compound & space group & system & measured & method & result \\
\hline
NaCuTe & C2/m & - & - & r2SCAN+rVV10 & net magnetic moment 0.00 μB per atom \\
MgOs2Si2 & I4/mmm & - & - & PBE & net magnetic moment 0.00 μB per atom \\
CsFeO2 & I-42d & - & - & PBE0 & volume 18.5 Å³ per atom \\
CsCl-type PbS & - & - & PbS (Fm-3m): volume = 25.86 Å³/atom (120 K, diffraction) & r2SCAN+rVV10 & volume 23.6 Å³ per atom \\
SrOsO4(OH)2 & P1 & - & - & HSE06 & computed band gap 2.81 eV \\
PbPtTe & Pca21 & - & - & r²SCAN & formation energy -0.42 eV per atom \\
TlC8F & P3 & spin-paired calculation & - & r2SCAN+rVV10 & volume 11.9 Å³ per atom \\
Zr5Cr2H13 & I-4m2 & - & - & r²SCAN & largest atomic moment 2.69 μB; magnetisation 0.00 T; size of the spin polarisation at Fermi level 0.0 %; lead of parallel spins over the best other order -206.4 meV per magnetic atom \\
1T-Ta2CS2 & - & - & - & r²SCAN & net magnetic moment 0.00 μB per atom \\
Y2CrTe4 & P2/m & - & - & PBE & volume 30.9 Å³ per atom \\
AgCoPdCl6 & Cm & - & - & r2SCAN+U & volume 24.2 Å³ per atom \\
RhBe3 & P63/mmc & no spin & - & r²SCAN & density 5.78 g/cm³; cohesive energy 4.67 eV/atom; states at Fermi level 0.27 per eV per atom \\